## CaOsCuH6 in #160
DFT-r2SCAN results
total magnetic moment per atom: 0.11 Bohr magnetons per atom

## ScNiAs in P-62m
DFT-HSE06 results
calculated E_gap: 0.00 eV

## LuInS2 in #166
r2SCAN+rVV10 results
cell volume per atom: 24.1 Å³ per atom

## Li4Ni3FeO8 in #166
r2SCAN+U results
total magnetic moment per atom: 0.12 Bohr magnetons per atom

## HfZrS in P-3m1
DFT-r2SCAN results
E_f: -1.20 eV/atom

## Mg2TaN3 in #44
r2SCAN, of the electrons alone, at long wavelengths results
refr. index: 2.703
birefringence δ: 0.520

## NaTmTi2O6 in #31
r2SCAN+rVV10 results
maximum electromechanical coupling coefficient k_t²: 14.6 %
piezoelectric charge coefficient d33 along the direction of its maximum: 36.4 pC/N
e33,max: 5.30 C m⁻²
maximum effective transverse piezoelectric coefficient e31,f: 5.67 C m⁻²
g33,max: 43.6 mV m/N
(e31,f²/ε)_max: 41.9 GPa

## Sr(PF6)Cl in P4/nmm, gap: G0W0
the Bethe-Salpeter equation (on r2SCAN's bands) results
Eb^BSE (lowest singlet exciton): 1.044 eV
energy of the first bright exciton relative to the lowest singlet exciton: 0.000 meV
E(first non-dark singlet) − E(S1): 0.000 meV
total oscillator strength per unit volume of the lowest-energy bright exciton: 3.56 per nm³
f_osc (first bright exciton, optimal polarization): 5.3 per nm³
singlet–triplet exchange splitting of the lowest exciton: 246.8 meV

## KBiTe2 in #166
DFT-HSE06 results
cell volume per atom: 36.9 Å³ per atom

## CsAu2PS4 in #5
r2SCAN+rVV10 results
crystallographic density Dx: 5.59 g/cc
cohesive energy per atom: 3.57 eV/atom

## GeI3F in #160
r2SCAN+rVV10 results
cell volume per atom: 37.8 Å³ per atom

## kesterite Cu2ZnGeS4 in #82
r2SCAN+rVV10 results
calculated E_gap: 1.04 eV
measured: band gap = 2.25 eV (single crystal, spectroscopic ellipsometry at room temperature)

## ZrNiP in P63/mmc
DFT-PBEsol results
minimum eigenvalue of the electron-phonon resistivity tensor ρe-ph at 300 K: 31.60 micro-ohm cm
resistivity anisotropy ρ_max/ρ_min: 1.29
phonon-limited electrical resistivity at 77 K from the Ziman formula: 4.61 micro-ohm cm
phonon-limited TCR at 300 K: 0.38 % per K
Drude scattering time τ at 300 K: 7.7 fs
unscreened plasma energy ħω_p calculated with the PBEsol functional: 4.14 eV

## Ti2PbC in P63/mmc
r2SCAN+rVV10 results
total magnetic moment per atom: 0.00 Bohr magnetons per atom

## RbAlO2 in I-42d
r2SCAN, of the electrons alone, at long wavelengths results
refr. index: 1.645
birefringence δ: 0.007

## Cs2(N3)(OH) in #62
DFT-HSE06 results
calculated minimum direct energy gap: 5.37 eV